Computed values

r2SCAN gives Ti2CoB2 (Cmmm) a volume of 10 Å³ per atom.
r2SCAN gives Hf2AlSi (P21/m) a volume of 18 Å³ per atom.
r2SCAN gives Zr4AlC2S (P-6m2) a volume of 16 Å³ per atom.
r2SCAN gives Ag2In2GeO6 (C2/m) a volume of 15 Å³ per atom.
r2SCAN+rVV10 gives Cd3PI2Cl (Pm) a volume of 33 Å³ per atom.
r2SCAN+rVV10 predicts that Hg3In2S6 (R3) has a volume of 26 Å³ per atom.
r2SCAN predicts that Ti3W (Cmcm) has a volume of 17 Å³ per atom.
r2SCAN gives CaNiGe2 (Immm) a volume of 18 Å³ per atom.
r2SCAN+U gives K3BiNi2O6 (C2/m) a volume of 13 Å³ per atom.
r2SCAN gives La6AuZn5 (Immm) a volume of 27 Å³ per atom.
r2SCAN predicts that Ba3PdIn3Sn2 (P-62m) has a volume of 31 Å³ per atom.
r2SCAN gives SrIr4SnP2 (P4/mmm) a volume of 18 Å³ per atom.
r2SCAN+rVV10 gives NaAgSn2I6 (R3) a volume of 38 Å³ per atom.
r2SCAN gives CoPt2 (P-3m1) a volume of 14 Å³ per atom.
r2SCAN+rVV10 gives K6SrI8 (Fm-3m) a volume of 45 Å³ per atom.
r2SCAN predicts that K2TlGa3F12 (R-3m) has a volume of 15 Å³ per atom.
As measured, CaAlF5 (C2/c) has a volume of 13.09 Å³/atom (diffraction). r2SCAN gives CaAlF5 (P212121) a volume of 12 Å³ per atom.
r2SCAN predicts that ZrAu (P4/mmm) has a volume of 20 Å³ per atom.
r2SCAN gives Sc2In2N (R-3m) a volume of 19 Å³ per atom.
r2SCAN gives Y2CoNiZn (Imm2) a volume of 18 Å³ per atom.
r2SCAN predicts that Sr2Au2Zn3 (C2/m) has a volume of 23 Å³ per atom.
r2SCAN predicts that Y2Pd2Ge3 (Cmcm) has a volume of 19 Å³ per atom.
r2SCAN gives ScNbAs (P4/nmm) a volume of 18 Å³ per atom.
r2SCAN gives RhIrPt14 (Amm2) a volume of 15 Å³ per atom.